Cu2CoSiS4 (I-42m): theory against experiment

Lattice constant c
- calculated, r2SCAN: 10.43 Å
- calculated, PBEsol: 10.34 Å
- experiment: 10.316 Å (diffraction)
- experiment: 10.336 Å (295 K, powder XRD)

Lattice constant a
- calculated, r2SCAN: 5.185 Å
- calculated, PBEsol: 5.113 Å
- experiment: 5.27 Å (stannite, 300 K)
- experiment: 5.264 Å (X-ray powder diffraction)
- experiment: 5.269 Å (295 K, powder XRD)

Density
- calculated, r2SCAN: 4.04 g/cm³
- calculated, PBEsol: 4.208 g/cm³
- calculated, PBE: 4 g/cm³
- calculated, r2SCAN+rVV10: 4.09 g/cm³
- experiment: 3.9764 g/cm³ (tetragonal, calculated from X-ray cell)
- experiment: 3.96 g/cm³ (tetragonal, calculated from X-ray cell)

Volume
- calculated, MACE-MPA-0 (machine-learned potential): 17.71 Å³/atom
- calculated, r2SCAN: 17.58 Å³/atom
- calculated, PBEsol: 16.82 Å³/atom
- calculated, r2SCAN+rVV10: 17.38 Å³/atom
- calculated, PBE: 17.76 Å³/atom
- calculated, SevenNet-0 (machine-learned potential): 17.67 Å³/atom
- experiment: 17.87 Å³/atom (diffraction)